First-principles data

In the lab, C12H16CdN2O8 (C2/m) shows a volume of 9.86 Å³/atom (293 K, diffraction). When C12H16CdN2O8 (C2/m) is calculated with r²SCAN+rVV10, the volume per atom is 9.3 A^3/atom. We ran r²SCAN+rVV10 on RbNaB2Cl8 (R-3m) and found that its rubidium 4p occupation number per atom is 6.0, its band center ε_4p − E_VBM of occupied Rb states is -8.88 eV, its boron 2p occupation number per atom is 2.1, its chlorine 3p occupation number per atom is 5.3 and its band center ε_3p − E_VBM of occupied Cl states is -1.74 eV.